Calculated properties

When KMn2(PO4)3 in No. 198 is calculated with r2SCAN+U, the bulk modulus is 112 GPa.
When PtSeS in No. 156 is calculated with r2SCAN+rVV10, the bulk modulus is 49 GPa.
When ordered Na0.5Li0.5ScHf2S6 in No. 12 is calculated with r²SCAN, the bulk modulus is 34 GPa.
When tetragonal TiSnO3 in No. 99 is calculated with r2SCAN+rVV10, the bulk modulus is 85 GPa. Measurements on TiSnO3 (R-3) find a bulk modulus of 23 GPa (synchrotron powder diffraction in a diamond anvil cell to 19 GPa).
We ran r2SCAN+rVV10 on Zn4GeTe5 in I-4 and found that its bulk modulus is 47 GPa.
We ran r²SCAN on iridium ditelluride in No. 164 and found that its bulk modulus is 52 GPa. Measurements on it find a bulk modulus of 126 GPa.
We ran r2SCAN+rVV10 on lead metaniobate in No. 15 and found that its bulk modulus is 110 GPa.
We ran r²SCAN on Pd6PtAu2Hg9 intermetallic in No. 65 and found that its bulk modulus is 124 GPa.
We ran r²SCAN on Nb6PtCd intermetallic in No. 200 and found that its bulk modulus is 188 GPa.
When BaZrP2 in R-3m is calculated with GGA-PBEsol, the bulk modulus is 77 GPa.
We ran GGA-PBEsol on Pd3BeAl2 intermetallic in No. 65 and found that its bulk modulus is 174 GPa.
We ran r²SCAN on the lead yttrium nitride PbY7N7 in No. 123 and found that its bulk modulus is 131 GPa.
When the lithium neodymium silicide Li2Nd2Si3 in No. 63 is calculated with r²SCAN, the bulk modulus is 70 GPa.
When Hf18C12Te5 in No. 189 is calculated with r²SCAN, the bulk modulus is 164 GPa.
When the scandium nickel boride Sc3Ni7B2 in No. 194 is calculated with r²SCAN, the bulk modulus is 172 GPa.
When RbBiO3 in C2/m is calculated with r2SCAN+rVV10, the bulk modulus is 33 GPa.
When Ta4Ni2Rh3Ir7 in P-4m2 is calculated with r²SCAN, the bulk modulus is 314 GPa.
We ran r²SCAN on Ac2Te2O7 in No. 227 and found that its bulk modulus is 139 GPa.
When pyrochlore dysprosium ruthenate is calculated with r²SCAN, the bulk modulus is 213 GPa.
When V2O5·3H2O in C2 is calculated with r2SCAN+rVV10, the bulk modulus is 39 GPa.
When the calcium lead magnesium telluride CaPbMg14Te16 in No. 115 is calculated with r²SCAN, the bulk modulus is 36 GPa.
When Mg4CoV3P16O48 in No. 1 is calculated with r2SCAN+U, the bulk modulus is 67 GPa.
When the nickel vanadium technetium oxide NiVTcO7 in No. 147 is calculated with r2SCAN+U+rVV10, the bulk modulus is 60 GPa.
We ran r2SCAN+rVV10 on GeSbO3(AsO4) in P21 and found that its bulk modulus is 62 GPa.